CsH2KS2 [Pm], -2% isotropic strain within the (100) plane; GW (G0W0@HSE06); calculated band gap Eg: 5.80 eV
As2In7P4Sb [R3m]; r2SCAN; ΔHf: -0.33 eV atom⁻¹
Ca3W2P6 [I4/mmm]; PBEsol; ΔHf: -0.52 eV atom⁻¹
lanthanum aluminum bromide (LaAlBr6) [Fm-3m]; r2SCAN; cell volume per atom: 39.7 Å^3/atom
CdCu4S4Se [R3m]; PET-MAD-S 1.6 (machine-learned potential); bulk modulus: 79 GPa
ordered CaBr0.5Cl3.5 [P1]; optB88-vdW; cell volume per atom: 26.4 Å^3/atom
AsAu2Cs3PRb [Pm]; r2SCAN; ΔHf: -0.60 eV atom⁻¹
As2Se3 [C2/m], +3% [100] uniaxial strain; r²SCAN+D3(BJ); lattice parameter a: 14.04 Å; length of lattice vector b: 3.725 Å; c-axis lattice parameter: 9.431 Å; calculated density: 5.227 g/cc; average distance from each atom to its closest neighbor: 2.479 Å; shortest center-to-vertex distance in the As coordination polyhedron: 2.419 Å [lab value: As2Se3 (C2/m): a = 13.37, b = 3.73, c = 9.31 Å (powder, diffraction, on the paper's own axes); unstrained As2Se3 (amorphous, glass): density 4.69 g/cm³]
InGa5NPSb4 [Pmm2]; PBEsol; frequency of the lowest Γ-point optical mode (negative values denote imaginary frequencies): 40.25 cm-1
Ag5Ba2LaSSe5 [Cm]; r2SCAN; low-frequency dielectric constant: 14.5
CsGaTe2 [P-1]; HSE06; electron band mass: 0.51 m_e
F6GeSr [Fm-3m]; BEEF-vdW; ΔHf: -3.15 eV atom⁻¹
AlB4N5 [R3m], -1% isotropic strain within the (0001) plane; PET-OMat-S+D3(BJ) (machine-learned potential); mean phonon thermal conductivity κph at a temperature of 300 K: 216.5 W/m-K; lattice thermal conductivity κ⊥ (normal to c) at 300 K: 283.3 W/m-K; κl,avg (300 K, no isotope scattering): 264.4 W/m-K
KSnH [Ama2], -3% biaxial strain in the (001) plane; PBEsol (remark: without LO-TO splitting); top zone-centre optical mode: 1496 cm-1
FeZn intermetallic [Pm-3m]; PBEsol; magnetic moment per atom: 1.03 μ_B/atom
CsGaS2-mC16; r2SCAN (remark: without LO-TO splitting); top zone-centre optical mode: 390 cm-1
titanium molybdenum phosphide (TiMoP2) [P-3m1]; r2SCAN (remark: doubtful); room-temperature resistivity: 44.7 micro-ohm cm
barium rhodium gallium arsenide (BaRh2GaAs) [I4mm]; MS-PBEl; calculated band gap Eg: 0.00 eV
BaNiSn2 [R-3m]; GAM; cell volume per atom: 28.9 Å^3/atom
Sr2PbO4-type Cd2O4Sn; MACE-MPA-0 (machine-learned potential); cell volume per atom: 13.2 Å^3/atom [lab value: volume 12.51 Å³/atom (diffraction)]
GeSiO4 [I41md], +2% uniaxial strain along [110]; r2SCAN; average transverse strain: -0.596 %
Sc2PdCu [P4/mmm]; optB88-vdW; Debye characteristic temperature from elastic data: 321.7 K
AlGa3P3Sb [Amm2]; PBEsol; calculated lowest direct bandgap: 0.430 eV
AgCuAl4 intermetallic [P4/mmm]; r²SCAN+SOC; density of states within about 0.4 eV of the Fermi energy: 0.253 states/eV per atom
RbIn4 intermetallic [I4/mmm]; HSE06; frequency of the lowest Γ-point optical mode (negative values denote imaginary frequencies): 41.55 cm-1
barium magnesium phosphide (BaMg5P4) [P-3m1], +0.75% [1-100] uniaxial strain; HSE06; calculated band gap Eg: 1.49 eV
Ti2WRu intermetallic [Fm-3m]; r2SCAN; room-temperature resistivity: 10.8 micro-ohm cm
hafnium niobium titanium nitride (HfNb2Ti3N6) [P312], at the lattice parameters of HfNb2Mo3N6; PBEsol+SOC; density of states within about 0.4 eV of the Fermi energy: 0.507 states/eV per atom
scandium silicide (ScSi2) [Cmcm], at the lattice parameters of ScGe2; HSE06 (remark: without LO-TO splitting); top zone-centre optical mode: 404 cm-1
Ba3CaSe4 [Pm-3m]; PBEsol; electron band mass: 0.40 m_e
Cd2Cs2Po2S [C2/m], +3% strain along [001], no Poisson relaxation; LDA; calculated lowest direct bandgap: 0.899 eV
BaSSe2 [P-42_1m], -3% strain along [100], no Poisson relaxation; HSE06; average distance from each atom to its closest neighbor: 2.490 Å; shortest center-to-vertex distance in the S coordination polyhedron: 2.225 Å; longest center-to-vertex distance in the S coordination polyhedron: 2.225 Å